Experiment gives AuCd (Pm-3m) a volume of 18.30 Å³/atom (diffraction). At the DFT-PBEsol level, B2 AuCd shows a volume per atom of 18 A^3/atom.
According to DFT-PBEsol, Ag₃Al (Pmmn, no. 59) has a density of states within about 0.2 eV of the Fermi energy of 0.305 states/eV per atom.
At the DFT-PBE level, HfSi3C4 (P3m1) (at 10 GPa) shows a computed E_g (direct) of 1.248 eV.
In experiments on Se (trigonal, P3121) at ambient pressure, the highest zone-centre phonon is 237 cm⁻¹ (A1 Raman). At the PET-MAD-S 1.6+D3(BJ) (machine-learned potential) level, trigonal Se (under an applied pressure of 4 GPa) (remark: without LO-TO splitting) shows a highest optical phonon frequency at Γ of 214 1/cm.